Within SevenNet-0 (machine-learned potential), PdIrGeSi (space group Pm) is found to have a volume of 15.7 Å³/atom.
α-quartz silica (space group #152) (at 10 GPa) was studied in Vashishta (force field), where its volume equals 10.3 Å³/atom. Measurements on SiO2 (P3221) at ambient pressure find a volume of 12.56 Å³/atom (diffraction).
Within GFN1-xTB (tight binding), Ga3AlAs4 (space group I-42m) (+1% biaxial strain in the (100) plane) is found to have a volume of 23.6 Å³/atom.
Within PBEsol, Zn2SSe (space group R-3m) is found to have a volume of 17.1 Å³/atom.
Within r²SCAN, BiAlO$_{3}$ (space group #160) is found to have a volume of 11.2 Å³/atom.
BaSrZr$_{2}$O$_{6}$ (space group #44) was studied in PBEsol, where its volume equals 14.2 Å³/atom.
Within optB88-vdW, CuAuTe (space group #63) is found to have a volume of 23.7 Å³/atom.
Ba2MnHgS4 (space group P4/mmm) was studied in PET-OMat-S (machine-learned potential), where its volume equals 30.5 Å³/atom.
Cu$_{2}$InGaO$_{4}$ (space group #164) was studied in SevenNet-0 (machine-learned potential), where its volume equals 12.8 Å³/atom.
Within MACE-MPA-0 (machine-learned potential), HfTa$_{2}$NbO$_{8}$ (space group #44) is found to have a volume of 12.3 Å³/atom.
Within PBE, NbTiC$_{2}$ (space group #166) is found to have a volume of 10.7 Å³/atom.
Within PBE, Si$_{5}$P$_{6}$O$_{25}$ (space group #148) (biaxial ε$_{∥}$ = +1.2%, (0001) plane) is found to have a volume of 12.7 Å³/atom.
NaHgP (space group P63mc) was studied in r²SCAN, where its volume equals 25.5 Å³/atom.
Within PBE, wurtzite indium antimonide is found to have a volume of 36.1 Å³/atom. In the lab, InSb (F-43m) shows a volume of 33.98 Å³/atom (diffraction).
Within MACE-MPA-0 (machine-learned potential), ordered NbSe$_{0.5}$S$_{0.5}$ (space group #187) is found to have a volume of 16.6 Å³/atom.
Within GFN1-xTB (tight binding), NbW$_{3}$S$_{8}$ (space group #187) (biaxial ε$_{∥}$ = -3%, (0001) plane) is found to have a volume of 16.1 Å³/atom.
cubic barium metaplumbate (space group #221) was studied in r2SCAN+rVV10, where its volume equals 15.9 Å³/atom. Experiment gives BaPbO3 (C2/m) a volume of 15.47 Å³/atom (diffraction).
GeBi$_{2}$Te$_{4}$ (space group #160) was studied in LDA, where its volume equals 31.0 Å³/atom. Measurements on GeBi2Te4 (R-3m) find a volume of 29.61 Å³/atom (diffraction).
NaNbS2 (space group P63/mmc) (-3.6% biaxial strain in the (10-10) plane) was studied in PET-MAD-S 1.6 (machine-learned potential), where its volume equals 16.9 Å³/atom. In experiments on unstrained NaNbS2 (P63/mmc), the volume is 17.81 Å³/atom (diffraction).
Within PET-OMAD-S (machine-learned potential), Al$_{6}$NP$_{3}$Sb$_{2}$ (space group #156) (at 4.5 GPa) is found to have a volume of 20.0 Å³/atom.
Within PET-OMat-S (machine-learned potential), Pt2Mo-type VNi$_{2}$ (space group #71) is found to have a volume of 11.4 Å³/atom. As measured, VNi2 (Immm) has a volume of 11.57 Å³/atom (diffraction).
Pb$_{2}$HfSnO$_{6}$ (space group #123) was studied in PBEsol, where its volume equals 13.7 Å³/atom.
Within r²SCAN, Al$_{4}$NPSb$_{2}$ (space group #160) (at 1 GPa) is found to have a volume of 21.7 Å³/atom.
TiMoCo$_{4}$ (space group #216) was studied in MACE-MPA-0 (machine-learned potential), where its volume equals 12.3 Å³/atom.
CdSnSe2 (space group P-6m2) (at 1.5 GPa) was studied in r2SCAN+rVV10, where its volume equals 31.7 Å³/atom.
wurtzite chromium(II) selenide was studied in PET-OMat-S (machine-learned potential), where its volume equals 24.6 Å³/atom. In experiments on CrSe (P63/mmc), the volume is 17.97 Å³/atom (diffraction).
Mn2PtGa (space group Pmmm) (-1% uniaxial strain along [010]) was studied in MACE-MPA-0 (machine-learned potential), where its volume equals 14.3 Å³/atom.
NbMoN$_{2}$ (space group #44) was studied in PBE, where its volume equals 10.6 Å³/atom.
CsGeClI$_{2}$ (space group #123) was studied in r²SCAN, where its volume equals 37.9 Å³/atom.
MnFePtPd (space group #47) was studied in MACE-MPA-0 (machine-learned potential) (remark: not the ground state), where its volume equals 14.4 Å³/atom.
strontium nitride iodide (space group #166) was studied in PBE, where its volume equals 27.5 Å³/atom. In experiments on Sr2NI (R-3m), the volume is 26.69 Å³/atom (150 K, diffraction).
CdZnSSe (space group #8) (biaxial ε$_{∥}$ = +3%, (010) plane) was studied in PBE, where its volume equals 25.6 Å³/atom.